Simulation summary

## monoclinic B₄CoGd₂Ir [P2₁/m], temperature: 300
Boltzmann equation in the hybrid HSE06 results
remark: without scattering by spins, k-mesh untested
direction-averaged lattice thermal conductivity κ_lat at 300 K from the HSE06 phonon BTE: 18.07 W/(m·K)
phonon thermal conductivity κph in the direction where it is lowest, from the Boltzmann equation with HSE06 at 300 K: 15.08 W/(m·K)
anisotropy factor κ_lat(max)/κ_lat(min) at T = 300 K from the BTE with the HSE06 hybrid functional: 1.33

## 3R-CuO₂Rh, temperature: 300
Boltzmann equation in the hybrid HSE06 results
direction-averaged lattice thermal conductivity κ_lat at 300 K from the HSE06 phonon BTE: 110.99 W/(m·K)
phonon thermal conductivity κph in the direction where it is lowest, from the Boltzmann equation with HSE06 at 300 K: 99.98 W/(m·K)
anisotropy factor κ_lat(max)/κ_lat(min) at T = 300 K from the BTE with the HSE06 hybrid functional: 1.17
average fractional linewidth Γ/ω at T = 300 K from the HSE06 phonon BTE: 0.34 %
relative weight of the Wigner coherence term in κ_lat at 300 K (BTE with the HSE06 hybrid functional): 0.07 %

## olivine-type beryllium aluminium oxide, temperature: 300, grain: 20
Boltzmann equation in the hybrid HSE06 results
direction-averaged lattice thermal conductivity κ_lat at 300 K from the HSE06 phonon BTE: 28.66 W/(m·K)
phonon thermal conductivity κph in the direction where it is lowest, from the Boltzmann equation with HSE06 at 300 K: 20.63 W/(m·K)
anisotropy factor κ_lat(max)/κ_lat(min) at T = 300 K from the BTE with the HSE06 hybrid functional: 1.69
average fractional linewidth Γ/ω at T = 300 K from the HSE06 phonon BTE: 0.64 %
relative weight of the Wigner coherence term in κ_lat at 300 K (BTE with the HSE06 hybrid functional): 2.60 %
HSE06 mean lattice thermal conductivity κ_lat at 300 K including boundary scattering in 20 nm grains: 9.8 W/(m·K)
expt.: thermal conductivity 0.23 W/(cm K) (olivine, single crystal)

## WMoS4 [P-6m2], temperature: 300
Boltzmann equation in the hybrid HSE06+D3 results
direction-averaged lattice thermal conductivity κ_lat at 300 K from the HSE06 phonon BTE: 110.36 W/(m·K)
phonon thermal conductivity κph in the direction where it is lowest, from the Boltzmann equation with HSE06 at 300 K: 4.19 W/(m·K)
anisotropy factor κ_lat(max)/κ_lat(min) at T = 300 K from the BTE with the HSE06 hybrid functional: 39.02
average fractional linewidth Γ/ω at T = 300 K from the HSE06 phonon BTE: 0.13 %
relative weight of the Wigner coherence term in κ_lat at 300 K (BTE with the HSE06 hybrid functional): 0.04 %

## triclinic Re₂S₃Se [P-1], temperature: 300
Boltzmann equation in the hybrid HSE06+D3 results
direction-averaged lattice thermal conductivity κ_lat at 300 K from the HSE06 phonon BTE: 38.29 W/(m·K)
phonon thermal conductivity κph in the direction where it is lowest, from the Boltzmann equation with HSE06 at 300 K: 2.56 W/(m·K)
anisotropy factor κ_lat(max)/κ_lat(min) at T = 300 K from the BTE with the HSE06 hybrid functional: 24.77
average fractional linewidth Γ/ω at T = 300 K from the HSE06 phonon BTE: 0.24 %
relative weight of the Wigner coherence term in κ_lat at 300 K (BTE with the HSE06 hybrid functional): 0.43 %

## CuCrO2 [R-3m], temperature: 300
Boltzmann equation in the hybrid HSE06 results
remark: without scattering by spins
direction-averaged lattice thermal conductivity κ_lat at 300 K from the HSE06 phonon BTE: 83.56 W/(m·K)
phonon thermal conductivity κph in the direction where it is lowest, from the Boltzmann equation with HSE06 at 300 K: 77.98 W/(m·K)
anisotropy factor κ_lat(max)/κ_lat(min) at T = 300 K from the BTE with the HSE06 hybrid functional: 1.21
expt.: thermal conductivity 5.5 W/(m K) (polycrystal, 300 K)

## trigonal Al₂Co₄O₉ [P-3c1], temperature: 300
Boltzmann equation in the hybrid HSE06 results
direction-averaged lattice thermal conductivity κ_lat at 300 K from the HSE06 phonon BTE: 55.84 W/(m·K)
smallest eigenvalue of the HSE06 κl tensor at 300 K: 54.8 W/(m·K)
anisotropy factor κ_lat(max)/κ_lat(min) at T = 300 K from the BTE with the HSE06 hybrid functional: 1.05
average fractional linewidth Γ/ω at T = 300 K from the HSE06 phonon BTE: 0.36 %
relative weight of the Wigner coherence term in κ_lat at 300 K (BTE with the HSE06 hybrid functional): 0.80 %

## β-magnesium molybdate, temperature: 300
Boltzmann equation in the hybrid HSE06 results
direction-averaged lattice thermal conductivity κ_lat at 300 K from the HSE06 phonon BTE: 1.84 W/(m·K)
phonon thermal conductivity κph in the direction where it is lowest, from the Boltzmann equation with HSE06 at 300 K: 1.69 W/(m·K)
anisotropy factor κ_lat(max)/κ_lat(min) at T = 300 K from the BTE with the HSE06 hybrid functional: 1.26
mean fractional phonon linewidth ⟨Γ/ω⟩ at T = 300 K from HSE06: 4.5 %
relative weight of the Wigner coherence term in κ_lat at 300 K (BTE with the HSE06 hybrid functional): 26.96 %

## rhombohedral MgO₁₂W₆ [R3], temperature: 300
Boltzmann equation in the hybrid HSE06 results
direction-averaged lattice thermal conductivity κ_lat at 300 K from the HSE06 phonon BTE: 10.58 W/(m·K)
phonon thermal conductivity κph in the direction where it is lowest, from the Boltzmann equation with HSE06 at 300 K: 8.47 W/(m·K)
anisotropy factor κ_lat(max)/κ_lat(min) at T = 300 K from the BTE with the HSE06 hybrid functional: 1.75
average fractional linewidth Γ/ω at T = 300 K from the HSE06 phonon BTE: 1.10 %
relative weight of the Wigner coherence term in κ_lat at 300 K (BTE with the HSE06 hybrid functional): 1.57 %

## monoclinic Al₆CsGe₂RbSb₄ [Pm], temperature: 300
Boltzmann equation in the hybrid HSE06 results
remark: k-mesh untested
direction-averaged lattice thermal conductivity κ_lat at 300 K from the HSE06 phonon BTE: 0.85 W/(m·K)
phonon thermal conductivity κph in the direction where it is lowest, from the Boltzmann equation with HSE06 at 300 K: 0.84 W/(m·K)
anisotropy factor κ_lat(max)/κ_lat(min) at T = 300 K from the BTE with the HSE06 hybrid functional: 1.03

## orthorhombic Ga₂GeN₄Zn [Pmn2₁], temperature: 300
Boltzmann equation in the hybrid HSE06 results
direction-averaged lattice thermal conductivity κ_lat at 300 K from the HSE06 phonon BTE: 92.74 W/(m·K)
phonon thermal conductivity κph in the direction where it is lowest, from the Boltzmann equation with HSE06 at 300 K: 90.18 W/(m·K)
anisotropy factor κ_lat(max)/κ_lat(min) at T = 300 K from the BTE with the HSE06 hybrid functional: 1.06
average fractional linewidth Γ/ω at T = 300 K from the HSE06 phonon BTE: 0.45 %
relative weight of the Wigner coherence term in κ_lat at 300 K (BTE with the HSE06 hybrid functional): 0.25 %

## monoclinic Cs₇Cu₇O₁₆ [C2/m], temperature: 300
Boltzmann equation in the hybrid HSE06 results
direction-averaged lattice thermal conductivity κ_lat at 300 K from the HSE06 phonon BTE: 0.58 W/(m·K)
phonon thermal conductivity κph in the direction where it is lowest, from the Boltzmann equation with HSE06 at 300 K: 0.49 W/(m·K)
anisotropy factor κ_lat(max)/κ_lat(min) at T = 300 K from the BTE with the HSE06 hybrid functional: 1.43
average fractional linewidth Γ/ω at T = 300 K from the HSE06 phonon BTE: 6.60 %
relative weight of the Wigner coherence term in κ_lat at 300 K (BTE with the HSE06 hybrid functional): 41.42 %

## tetragonal zinc germanium diarsenide [P-4m2], temperature: 300
Boltzmann equation in the hybrid HSE06 results
direction-averaged lattice thermal conductivity κ_lat at 300 K from the HSE06 phonon BTE: 25.28 W/(m·K)
phonon thermal conductivity κph in the direction where it is lowest, from the Boltzmann equation with HSE06 at 300 K: 20.62 W/(m·K)
anisotropy factor κ_lat(max)/κ_lat(min) at T = 300 K from the BTE with the HSE06 hybrid functional: 1.34
average fractional linewidth Γ/ω at T = 300 K from the HSE06 phonon BTE: 0.76 %
relative weight of the Wigner coherence term in κ_lat at 300 K (BTE with the HSE06 hybrid functional): 0.31 %
expt.: ZnGeAs2 (I-42d): thermal conductivity 11.3 W/(m K) (298 K)

## monoclinic Ge₄Hf₄O₂₀PbSr₃ [P2], temperature: 300
Boltzmann equation in the hybrid HSE06 results
direction-averaged lattice thermal conductivity κ_lat at 300 K from the HSE06 phonon BTE: 1.54 W/(m·K)
mean fractional phonon linewidth ⟨Γ/ω⟩ at T = 300 K from HSE06: 3.5 %
relative weight of the Wigner coherence term in κ_lat at 300 K (BTE with the HSE06 hybrid functional): 35.01 %

## cubic bismuth tellurium iodide [F-43m], temperature: 300
Boltzmann equation in the hybrid HSE06 results
direction-averaged lattice thermal conductivity κ_lat at 300 K from the HSE06 phonon BTE: 0.59 W/(m·K)
phonon thermal conductivity κph in the direction where it is lowest, from the Boltzmann equation with HSE06 at 300 K: 0.59 W/(m·K)
anisotropy factor κ_lat(max)/κ_lat(min) at T = 300 K from the BTE with the HSE06 hybrid functional: 1.00
average fractional linewidth Γ/ω at T = 300 K from the HSE06 phonon BTE: 4.10 %
relative weight of the Wigner coherence term in κ_lat at 300 K (BTE with the HSE06 hybrid functional): 11.00 %
expt.: BiTeI (P3m1): thermal conductivity 1 W/(m K) (polycrystal, 300 K, less the electrons' part, laser flash with Dulong-Petit heat capacity)

## MgCoCr4O8 [F-43m], temperature: 300
Boltzmann equation in the hybrid HSE06 results
remark: without scattering by spins
direction-averaged lattice thermal conductivity κ_lat at 300 K from the HSE06 phonon BTE: 50.35 W/(m·K)
phonon thermal conductivity κph in the direction where it is lowest, from the Boltzmann equation with HSE06 at 300 K: 50.35 W/(m·K)
anisotropy factor κ_lat(max)/κ_lat(min) at T = 300 K from the BTE with the HSE06 hybrid functional: 1.00

## orthorhombic copper indium disulfide [Pmc2₁], temperature: 300
Boltzmann equation in the hybrid HSE06 results
direction-averaged lattice thermal conductivity κ_lat at 300 K from the HSE06 phonon BTE: 8.76 W/(m·K)
phonon thermal conductivity κph in the direction where it is lowest, from the Boltzmann equation with HSE06 at 300 K: 7.43 W/(m·K)
anisotropy factor κ_lat(max)/κ_lat(min) at T = 300 K from the BTE with the HSE06 hybrid functional: 1.29
mean fractional phonon linewidth ⟨Γ/ω⟩ at T = 300 K from HSE06: 2.3 %
relative weight of the Wigner coherence term in κ_lat at 300 K (BTE with the HSE06 hybrid functional): 1.03 %
expt.: CuInS2 (chalcopyrite, I-42d): thermal conductivity 0.037 W/(cm K), or 3.7 W/(m K)

## tetragonal Be₂GeN₄Si [P-4m2], temperature: 300
Boltzmann equation in the hybrid HSE06 results
direction-averaged lattice thermal conductivity κ_lat at 300 K from the HSE06 phonon BTE: 144.39 W/(m·K)
phonon thermal conductivity κph in the direction where it is lowest, from the Boltzmann equation with HSE06 at 300 K: 56.09 W/(m·K)
anisotropy factor κ_lat(max)/κ_lat(min) at T = 300 K from the BTE with the HSE06 hybrid functional: 3.36
average fractional linewidth Γ/ω at T = 300 K from the HSE06 phonon BTE: 0.20 %
relative weight of the Wigner coherence term in κ_lat at 300 K (BTE with the HSE06 hybrid functional): 0.00 %

## orthorhombic AsS₃Sc [Pnma], temperature: 300
Boltzmann equation in the hybrid HSE06 results
remark: relaxed again to a c axis 10% longer than its try's
direction-averaged lattice thermal conductivity κ_lat at 300 K from the HSE06 phonon BTE: 5.04 W/(m·K)
phonon thermal conductivity κph in the direction where it is lowest, from the Boltzmann equation with HSE06 at 300 K: 1.82 W/(m·K)
anisotropy factor κ_lat(max)/κ_lat(min) at T = 300 K from the BTE with the HSE06 hybrid functional: 5.79
average fractional linewidth Γ/ω at T = 300 K from the HSE06 phonon BTE: 1.59 %
relative weight of the Wigner coherence term in κ_lat at 300 K (BTE with the HSE06 hybrid functional): 3.59 %

## BeAlAsPo [R3m], temperature: 300
Boltzmann equation in the hybrid HSE06 results
direction-averaged lattice thermal conductivity κ_lat at 300 K from the HSE06 phonon BTE: 49.28 W/(m·K)
phonon thermal conductivity κph in the direction where it is lowest, from the Boltzmann equation with HSE06 at 300 K: 36.86 W/(m·K)
anisotropy factor κ_lat(max)/κ_lat(min) at T = 300 K from the BTE with the HSE06 hybrid functional: 1.51
average fractional linewidth Γ/ω at T = 300 K from the HSE06 phonon BTE: 0.30 %
relative weight of the Wigner coherence term in κ_lat at 300 K (BTE with the HSE06 hybrid functional): 0.00 %

## ZnBe2Te3 [Imm2], temperature: 300
Boltzmann equation in the hybrid HSE06 results
direction-averaged lattice thermal conductivity κ_lat at 300 K from the HSE06 phonon BTE: 21.46 W/(m·K)
phonon thermal conductivity κph in the direction where it is lowest, from the Boltzmann equation with HSE06 at 300 K: 19.00 W/(m·K)
anisotropy factor κ_lat(max)/κ_lat(min) at T = 300 K from the BTE with the HSE06 hybrid functional: 1.31
average fractional linewidth Γ/ω at T = 300 K from the HSE06 phonon BTE: 0.54 %
relative weight of the Wigner coherence term in κ_lat at 300 K (BTE with the HSE06 hybrid functional): 0.38 %

## rhombohedral Ba₃Lu₄O₉ [R3], temperature: 300
Boltzmann equation in the hybrid HSE06 results
direction-averaged lattice thermal conductivity κ_lat at 300 K from the HSE06 phonon BTE: 1.43 W/(m·K)
phonon thermal conductivity κph in the direction where it is lowest, from the Boltzmann equation with HSE06 at 300 K: 1.37 W/(m·K)
anisotropy factor κ_lat(max)/κ_lat(min) at T = 300 K from the BTE with the HSE06 hybrid functional: 1.13
mean fractional phonon linewidth ⟨Γ/ω⟩ at T = 300 K from HSE06: 6.6 %
HSE06 coherence fraction κC/(κP + κC) at 300 K: 36 %

## tetragonal lithium aluminum disulfide [I-42d], temperature: 300
Boltzmann equation in the hybrid HSE06 results
direction-averaged lattice thermal conductivity κ_lat at 300 K from the HSE06 phonon BTE: 20.70 W/(m·K)
phonon thermal conductivity κph in the direction where it is lowest, from the Boltzmann equation with HSE06 at 300 K: 18.43 W/(m·K)
anisotropy factor κ_lat(max)/κ_lat(min) at T = 300 K from the BTE with the HSE06 hybrid functional: 1.37
average fractional linewidth Γ/ω at T = 300 K from the HSE06 phonon BTE: 0.87 %
relative weight of the Wigner coherence term in κ_lat at 300 K (BTE with the HSE06 hybrid functional): 1.02 %

## orthorhombic BaRb₂SnTe₄ [P2₁2₁2], temperature: 300
Boltzmann equation in the hybrid HSE06 results
direction-averaged lattice thermal conductivity κ_lat at 300 K from the HSE06 phonon BTE: 0.35 W/(m·K)
phonon thermal conductivity κph in the direction where it is lowest, from the Boltzmann equation with HSE06 at 300 K: 0.22 W/(m·K)
anisotropy factor κ_lat(max)/κ_lat(min) at T = 300 K from the BTE with the HSE06 hybrid functional: 2.10
average fractional linewidth Γ/ω at T = 300 K from the HSE06 phonon BTE: 4.55 %
relative weight of the Wigner coherence term in κ_lat at 300 K (BTE with the HSE06 hybrid functional): 30.95 %